Q: What does HSE06@PBE give for Ge7Si5 (Cm, #8)?
A: The calculated lowest direct band-gap energy E_dir is 0.698 eV.

Task: estimate the HSE06@PBE result for antifluorite lithium selenide (Fm-3m, #225).
Answer: calculated lowest direct band-gap energy E_dir 4.352 eV

Task: estimate the HSE06 result for ilmenite-type MnGeO3 (R-3) (at 20 GPa).
Answer: calculated lowest direct band-gap energy E_dir 4.003 eV and largest local magnetic moment (spin contribution) 4.525 μB
Experiment gives MnGeO3 (R-3) at ambient pressure an ordered moment of 4.6 μB (for Mn, 4.2 K, time-of-flight neutron powder diffraction).

Task: estimate the LDA result for Sn4S5Se3 (Cm).
Answer: calculated lowest direct band-gap energy E_dir 0.355 eV
Experiment gives SnS1.25Se0.75 (alloy, P-3m1) an optical gap of 1.71 eV (300 K, piezoreflectance).